{"compound": "Cu2Al", "space_group": "#11", "method": "HSE", "density of states within about 0.2 eV of the Fermi energy [states/eV per atom]": 0.174}
{"compound": "La2AgSi", "space_group": "#225", "method": "WC", "remark": "without LO-TO splitting", "highest optical phonon frequency at Γ [cm⁻¹]": 189}
{"compound": "TiRh2Al3", "space_group": "#123", "method": "PET-OMat-S (machine-learned potential)", "bulk modulus B0 [GPa]": 147}
{"compound": "LaCN2F", "space_group": "#11", "method": "r²SCAN", "low-frequency dielectric constant": 13}
{"compound": "Ca3Ag2Al", "space_group": "#123", "method": "r²SCAN", "V/N [Å³ per atom]": 25}
{"compound": "low cristobalite (silicon(IV) oxide)", "method": "BEEF-vdW", "V/N [Å³ per atom]": 14, "measured": "volume = 14.40 Å³/atom (338 K, diffraction)"}
{"compound": "Rb2CaCl2I2", "space_group": "#139", "system": "(001) biaxial strain, ε = -1%", "method": "DFT-LDA", "strain-induced change in total energy [meV per atom]": 1.379, "⟨σ∥⟩ (tension positive) [GPa]": -0.647}
{"compound": "Pd4PtAg4", "space_group": "I4/mmm", "method": "HSE", "theoretical energy band gap [eV]": 0.0}